Simulation summary

Compound & Symmetry & Case & Functional & Remark & Result & measured \\
\hline
SrPdAuSi2 & I-4m2 & - & DFT-r2SCAN & without LO-TO splitting & highest Γ-point phonon frequency 340 cm⁻¹ & - \\
Föppl-structure lithium peroxide & - & +1.6% biaxial strain parallel to (10-10) & DFT-PBEsol & - & lowest Γ-point phonon frequency excluding acoustic modes (imaginary reported as negative) 114.9 cm⁻¹ & - \\
BeCd2Te3 & Cc & - & DFT-PBEsol & - & average distance between Cd and its 4 nearest neighbours 2.802 Å & - \\
Cd4S6SeZn3 & R3m & - & Stillinger-Weber (force field) & - & lowest Γ-point phonon frequency excluding acoustic modes (imaginary reported as negative) 35.13 cm⁻¹ & - \\
BeCd3S4 & P-43m & - & DFT-PBEsol & - & heat of formation -0.72 eV atom⁻¹ & - \\
RuPdGaAl & F-43m & - & DFT-HSE06 & - & heat of formation -0.80 eV atom⁻¹ & - \\
F6GaNaSr & P312 & - & DFT-PBEsol & without LO-TO splitting & highest Γ-point phonon frequency 519 cm⁻¹ & - \\
β-lead dioxide & - & -1.2% biaxial strain parallel to (100) & PET-OMAD-S (machine-learned potential) & - & lowest Γ-point phonon frequency excluding acoustic modes (imaginary reported as negative) 83.72 cm⁻¹ & - \\
AuIn2 & P4/mmm & - & LAK & doubtful & mean carrier speed at the Fermi energy 9.878 10⁵ m/s & - \\
LiGaTe2 & R-3m & - & MS1 & - & heat of formation -0.43 eV atom⁻¹ & - \\
Al2CoIr & Fm-3m & at the lattice parameters of IrRhAl2 & DFT-HSE06 & - & DOS near EF (about ±0.2 eV) 0.282 states/eV per atom; spin polarization near the Fermi level -1.14 %; max. atomic spin moment ms 1.456 μB & - \\
GeHf3O8 & I-42m & - & DFT-r2SCAN & - & lowest Γ-point phonon frequency excluding acoustic modes (imaginary reported as negative) 89.36 cm⁻¹ & - \\
BiCsHY & P3m1 & - & DFT-r2SCAN & doubtful & harmonic average of the effective mass of holes over crystal directions 1.170 mₑ & - \\
hexagonal zinc selenide & - & - & DFT-PBEsol & - & calculated band gap Eg 1.28 eV & band gap = 2.83 eV (wurtzite, 300 K, direct) \\
Cd2Hg2Te5Zn & R3m & - & DFT (LDA) & - & heat of formation -0.26 eV atom⁻¹ & - \\
CuNb4 & Fmmm & - & vdW-DF2 & - & DOS near EF (about ±0.2 eV) 1.028 states/eV per atom & - \\
Ba2S2SrTe & Cm & - & DFT-r2SCAN & - & volume per atom 34.7 Å3/atom & - \\
Cs2P2Si & Ibam & - & MS-PBEl & - & volume per atom 35.7 Å3/atom & volume = 32.66 Å³/atom (diffraction) \\
LaPSY & R3m & - & DFT-PBEsol & - & θD from the mean sound velocity 369.4 K & - \\
Ge4Pb3Si & Amm2 & - & vdW-DF-cx & - & DOS near EF (about ±0.2 eV) 0.203 states/eV per atom & - \\
Zr3MoIr2 & Cmmm & - & PET-MAD-S 1.6 (machine-learned potential) & - & heat of formation -0.68 eV atom⁻¹ & - \\
Au2BaSn2 & P2_1/m & - & DFT-HSE06 & without LO-TO splitting & highest Γ-point phonon frequency 149 cm⁻¹ & - \\
Cu2FeGa4 & I4/mmm & -1% biaxial strain parallel to (100) & DFT-r2SCAN & without LO-TO splitting & highest Γ-point phonon frequency 305 cm⁻¹ & - \\
N2TiZr & P-6m2 & - & DFT-PBEsol & - & DOS near EF (about ±0.2 eV) 0.274 states/eV per atom; mean carrier speed at the Fermi energy 4.286 10⁵ m/s; direction-averaged ωp 4.445 eV; ab-plane unscreened plasma frequency 3.485 eV; c-axis Drude plasma frequency 5.915 eV; orientationally averaged ρλ figure of merit 14.12 10⁻¹⁶ Ω m² & - \\
Fe4PdPt3 & I4/mmm & - & DFT-PBEsol & - & volume per atom 13.4 Å3/atom & - \\
zinc silicon phosphide (ZnSiP2) & P-4m2 & - & vdW-DF3-opt2 & - & calculated band gap Eg 0.78 eV & ZnSiP2 (chalcopyrite, I-42d): band gap = 2.07 eV \\
Cu4MgP2 & P4_2/mnm & - & DFT-HSE06 & - & volume per atom 13.9 Å3/atom & - \\
MgNOSc & P4/mmm & under an applied pressure of 5 GPa & DFT-r2SCAN & without LO-TO splitting & highest Γ-point phonon frequency 573 cm⁻¹ & - \\
BiBr2PTe2 & Pm & - & rVV10 & - & volume per atom 32.3 Å3/atom & - \\
FeCo3Cu2 & P2/m & - & DFT-PBEsol & - & volume per atom 10.8 Å3/atom & - \\
Ga2AsSb & Pmm2 & on the lattice of Al2AsSb & M06-SX & - & calculated band gap Eg 0.54 eV & unstrained GaAs0.5Sb0.5 (alloy, F-43m): band gap = 0.81 eV \\
CsRbCa2P2 & P4mm & - & PET-OMat-S (machine-learned potential) & - & Voigt–Reuss–Hill shear modulus 10.74 GPa; aggregate Young's modulus Y (VRH) 27.73 GPa; elastic tensor component C11 45.49 GPa; elastic tensor component C12 8.66 GPa; elastic tensor component C13 14.36 GPa; elastic tensor component C33 33.33 GPa & - \\